When rubidium hydroxide (RbOH) (Cmcm, No. 63) ((001) plane strained biaxially by +1%) is calculated with revPBE (remark: doubtful: it relaxed to a cell whose proportions differ from the given one's by over 8%), the lowest optical phonon at the zone centre (negative if imaginary) is 50.41 cm⁻¹. We ran hybrid DFT (HSE06) on TiGeSi2O8 (Immm, No. 71) ((100) plane strained biaxially by -1%) and found that its computed band gap is 3.42 eV. When GaAlN2 (P3m1, No. 156) ((0001) plane strained biaxially by -2%) is calculated with DFT (PBEsol), the volume is 10.6 Å³/atom. We ran DFT (PBE) on HgZn5S5Te (P3m1, No. 156) and found that its lattice constant a is 3.959 Å, its lattice constant c is 19.92 Å, its density is 5.008 g/cm³ and its mean distance to the nearest neighbour is 2.408 Å. When Pb2TiSnO6 (P4/mmm, No. 123) (P4/mmm configuration, 67% heteroatomic pairs) is calculated with optB88-vdW, the volume is 13.4 Å³/atom. When W3MoS2Se6 (Pm, No. 6) (+4.5% axial strain in the [010] direction) is calculated with PBE+D3(BJ) (remark: doubtful), the mean electron effective mass is 0.54 m_e. When tantala (Ta2O5) (I4/mmm, No. 139) (P = 5 GPa) is calculated with DFT (PBEsol), the change in volume is -3.156 %. We ran DFT-LDA on PbSnS2 (P4/mmm, No. 123) (at the lattice parameters of PbSnSe2) (remark: doubtful) and found that its elastic constant C44 is 23.35 GPa, its Poisson's ratio (Hill average) is 0.204, its longitudinal speed of sound in a polycrystal is 3.664 km/s, its transverse speed of sound in a polycrystal is 2.235 km/s and its elastic Debye temperature is 246.8 K. When InAlSn4O2 (P-6m2, No. 187) is calculated with vdW-DF2 (remark: doubtful: it includes the strain energy of another functional's geometry), the formation energy is -0.26 eV/atom. When Ge3Sn (P6_3mc, No. 186) is calculated with PET-OMat-S (machine-learned potential), the volume is 27.1 Å³/atom. Experimentally, SiC (phase not stated) has a formation enthalpy of -65.3 kJ/mol (298 K, marked uncertain). When SiC (P63/mmc) is calculated with rSCAN (remark: doubtful: it includes the strain energy of another functional's geometry), the formation energy is 0.50 eV/atom. When AgWO3 (Pm-3m, No. 221) is calculated with DFT (r2SCAN), the formation energy is -1.59 eV/atom. When InGaP2 (P3m1, No. 156) is calculated with PET-OMat-S+D3(BJ) (machine-learned potential), the bulk modulus is 71 GPa. When ZnSe (F-43m) is measured, the formation enthalpy is -160 kJ/mol, or -0.85 eV/atom (298 K, thermochemical tables). We ran MACE-MPA-0 (machine-learned potential) on cubic zinc selenide and found that its formation energy is -0.73 eV/atom. When MgSiSb2 (Pna21) is calculated with DFT (r2SCAN), the computed smallest direct gap is 1.270 eV. We ran DFT (PBEsol) on MgZnO2 (P3m1, No. 156) ((11-20) plane strained biaxially by +3%) and found that its lattice constant a is 3.318 Å, its lattice constant c is 5.284 Å, its density is 4.133 g/cm³, its mean distance to the nearest neighbour is 1.990 Å, its shortest distance from O to its first shell of neighbours is 1.979 Å and its longest distance from O to its first shell of neighbours is 2.015 Å. When C15 CaPt2 (Fd-3m, No. 227) is calculated with DFT (PBEsol), the bulk modulus is 153 GPa. We ran PET-OMAD-S+D3(BJ) (machine-learned potential) on MgZnW2O8 (P2, No. 3) (-1.2% axial strain in the [001] direction) and found that its energy relative to the unstrained cell is 1.002 meV/atom and its uniaxial stress, positive in tension is -2.515 GPa. We ran HSE06@PBE on Al2TaNbO8 (Cm) (+0.75% biaxial strain in the (001) plane) and found that its computed band gap is 5.59 eV. When ZrTi3O8 (P2/m, No. 10) is calculated with rigid-ion Morse (force field), the volume is 11.0 Å³/atom. When Sn3SiO8 (Cmmm, No. 65) is calculated with PBE0@PBE, the computed band gap is 3.46 eV. When WMoS2Te2 (P-6m2, No. 187) ([11-20]–[0001] shear strain: +2.25%) is calculated with PBE+D3(BJ), the mean distance to the nearest neighbour is 2.564 Å, the shortest distance from Te to its first shell of neighbours is 2.687 Å and the longest distance from Te to its first shell of neighbours is 2.692 Å. When a sheet of InTe (on the lattice of InSe) is calculated with DFT-LDA, the electron affinity is 4.13 eV. We ran GLLB-SC on HfPtS4 (P2/m, No. 10) ((100) plane strained biaxially by +2.4%) and found that its computed band gap is 0.90 eV.